Simulation summary

Calculations on B20 GaPd with DFT-r2SCAN yield a formation energy of -0.66 eV per atom. In experiments on it, the formation enthalpy is -143.2 kJ/mol (powder, direct synthesis calorimetry).

Calculations on indium hydroxide in No. 148 with rVV10 yield a formation energy of -1.33 eV per atom. In experiments on In(OH)3 (cubic, Im-3), the formation enthalpy is -1.36 eV/atom.

Calculations on fct iron platinum with vdW-DF-cx yield a formation energy of -0.22 eV per atom. When FePt (P4/mmm) is measured, the formation enthalpy is -45.9 kJ/mol (give or take 0.02).

Calculations on AlB2-type MgB2 in P6/mmm with AM05 yield a formation energy of -0.10 eV per atom. When it is measured, the formation enthalpy is -51.5 kJ/mol, or -0.178 eV/atom (calorimetry).

With HSE06+D3, we obtain for GaPd2 in No. 62 a formation energy of -0.84 eV per atom. In the lab, it shows a formation enthalpy of -193.2 kJ/mol (powder, direct synthesis calorimetry).

Calculations on Ag2NbS8P2 in No. 62 with DFT-r2SCAN yield a formation energy of -0.49 eV per atom.

Calculations on mixed-valence perovskite AuCsCl3 with DFT-HSE06 yield a formation energy of -1.14 eV per atom.

With MS2, we obtain for rock-salt barium selenide a formation energy of -2.22 eV per atom. In experiments on it, the formation enthalpy is -89 kcal/mol (298.15 K).

With LAK, we obtain for BaLiB9O15 in No. 167 a formation energy of -2.67 eV per atom.

With optB88-vdW, we obtain for ZnEu2Ge2OS6 in No. 113 a formation energy of -1.34 eV per atom.

With MS2, we obtain for NbAu2 in P6/mmm a formation energy of -0.22 eV per atom.

With DFT-r2SCAN, we obtain for Mn3B4 in Immm a formation energy of -0.39 eV per atom. As measured, it has a formation enthalpy of -236.4 kJ/mol (orthorhombic, 298 K).